First-principles data

PBE gives Heusler FeCo2Ge a volume of 11.8 Å³/atom. PBE gives Mg10GeBi (No. 5) a volume of 22.9 Å³/atom. MS2 predicts that ordered W0.75Mo0.25O3 (No. 107) (+1.6% [001] uniaxial strain, lateral dimensions fixed) (remark: doubtful) has a hole mass (harmonic mean over directions) of 1.640 m_e. PBE+D3(BJ) predicts that ordered In0.5Ga0.5S (No. 186) has a bulk modulus of 31 GPa. PBE predicts that NbWS3Te (No. 156) has a density of states within about 0.2 eV of the Fermi level of 0.467 states/eV per atom. PET-OMat-S (machine-learned potential) predicts that MnFe4Pt2Ni3 (No. 6) has a volume of 12.6 Å³/atom. PET-OMat-S (machine-learned potential) predicts that Hf2CoNi2Si4 (No. 44) has an energy of formation of -0.32 eV/atom. PBEsol gives Sr2InVO6 (No. 225) a calculated smallest direct gap of 1.708 eV. PBEsol gives InGa5P3As3 (No. 156) a calculated band gap of 0.38 eV. PBE predicts that Ni3In2Bi2 (C2/m) has a density of states within about 0.2 eV of the Fermi level of 0.496 states/eV per atom. LDA predicts that ordered LuIn1.5Al1.5 (No. 25) (remark: doubtful) has a density of states within about 0.2 eV of the Fermi level of 0.380 states/eV per atom. EAM (force field) gives TiMo (No. 65) (-2.4% [010] uniaxial strain) (remark: doubtful: it relaxed to a cell whose proportions differ from the given one's by over 8%) an energy relative to the unstrained cell of 6.664 meV/atom and a uniaxial stress, positive in tension of -5.351 GPa. r²SCAN predicts that ZrSi3O8 (No. 42) ((100) biaxial strain, ε = -1.5%) has a lattice constant a of 5.531 Å, a lattice constant b of 12.73 Å, a lattice constant c of 13.74 Å, a density of 2.083 g/cm³, a mean distance to the nearest neighbour of 1.632 Å and a shortest distance from Si to its first shell of neighbours of 1.600 Å. PBE+D2 gives ScCu2InO4 (C2/m) a mean electron mass of 0.52 m_e. Measurements on AlAs (F-43m) find a volume of 22.67 Å³/atom (diffraction). MACE-MPA-0 (machine-learned potential) gives zinc-blende AlAs (F-43m) a volume of 23.4 Å³/atom. Experimentally, Ir (Fm-3m) has a C44 of 256 GPa (fcc, 298 K). PBE predicts that fcc iridium has an elastic constant C44 of 263.7 GPa.